First-principles data

1. AuLiO (space group I4/mmm): r2SCAN+D3(BJ)-ATM elastic constant C13 52.30 GPa, elastic constant C33 98.63 GPa, elastic constant C44 15.53 GPa, Poisson's ratio (Hill average) 0.354, longitudinal speed of sound in a polycrystal 3.558 km/s, transverse speed of sound in a polycrystal 1.692 km/s
2. Se (selenium) (space group P3_121): r2SCAN+rVV10 (remark: doubtful: it relaxed to a cell whose proportions differ from the given one's by over 8%) elastic constant C13 21.75 GPa, elastic constant C33 90.50 GPa, elastic constant C44 23.16 GPa, Poisson's ratio (Hill average) 0.269, longitudinal speed of sound in a polycrystal 2.731 km/s, transverse speed of sound in a polycrystal 1.536 km/s [experiment: C13 = 26.2 GPa (hexagonal, single crystal, 300 K), C33 = 74.1 GPa, C44 = 14.9 GPa (hexagonal, single crystal, 300 K), Poisson's ratio = 0.27 (trigonal, isotropic value calculated from elastic data), longitudinal speed of sound = 3350 m/s, or 3.35 km/s (293 K); Se (amorphous): transverse speed of sound = 0.96 km/s (290 K)]
3. Sb2Te2S (space group R3m): PBE+D3(BJ) elastic constant C13 27.88 GPa, elastic constant C33 50.07 GPa, elastic constant C44 36.39 GPa, Poisson's ratio (Hill average) 0.246
4. BiCsF4 (space group R-3m): DFT-LDA elastic constant C13 41.09 GPa, elastic constant C33 91.67 GPa, elastic constant C44 21.15 GPa, Poisson's ratio (Hill average) 0.338, longitudinal speed of sound in a polycrystal 3.844 km/s, transverse speed of sound in a polycrystal 1.902 km/s
5. AlGa2Sb3 (space group I-4m2): AM05 elastic constant C13 35.86 GPa, elastic constant C33 79.87 GPa, elastic constant C44 38.59 GPa, Poisson's ratio (Hill average) 0.246, Vickers hardness (empirical estimate) 4.657 GPa, longitudinal speed of sound in a polycrystal 4.250 km/s
6. ordered Si0.5Sn0.5 (space group P6_3mc): r²SCAN elastic constant C13 24.31 GPa, elastic constant C33 145.1 GPa, elastic constant C44 34.03 GPa, Poisson's ratio (Hill average) 0.226, Vickers hardness (empirical estimate) 6.398 GPa, longitudinal speed of sound in a polycrystal 5.167 km/s
7. Zr2CN (space group P4/mmm): r²SCAN elastic constant C13 112.3 GPa, elastic constant C33 523.4 GPa, elastic constant C44 175.7 GPa, Poisson's ratio (Hill average) 0.201, longitudinal speed of sound in a polycrystal 8.490 km/s, transverse speed of sound in a polycrystal 5.195 km/s
8. AgPt (space group P6_3/mmc): GGA-PBEsol elastic constant C13 124.3 GPa, elastic constant C33 294.4 GPa, elastic constant C44 34.68 GPa, Poisson's ratio (Hill average) 0.354, longitudinal speed of sound in a polycrystal 4.192 km/s, transverse speed of sound in a polycrystal 1.991 km/s
9. KHgSb (space group P63/mmc): GGA-PBE (remark: doubtful) elastic constant C13 5.81 GPa, elastic constant C33 19.96 GPa, elastic constant C44 7.10 GPa
10. Sn2PdPt (space group P-3m1): GGA-PBE elastic constant C13 80.84 GPa, elastic constant C33 202.9 GPa, elastic constant C44 53.43 GPa, Poisson's ratio (Hill average) 0.360, longitudinal speed of sound in a polycrystal 3.853 km/s, transverse speed of sound in a polycrystal 1.801 km/s
11. 1T-tantalum disulfide: PBE+D3(BJ) elastic constant C13 12.50 GPa, elastic constant C33 62.89 GPa, elastic constant C44 21.59 GPa, Poisson's ratio (Hill average) 0.193
12. ordered AlAs0.5Sb0.5 (space group P3m1): PBE+D3(BJ) elastic constant C13 28.57 GPa, elastic constant C33 130.4 GPa, elastic constant C44 26.91 GPa, Poisson's ratio (Hill average) 0.265, Vickers hardness (empirical estimate) 5.084 GPa, longitudinal speed of sound in a polycrystal 5.129 km/s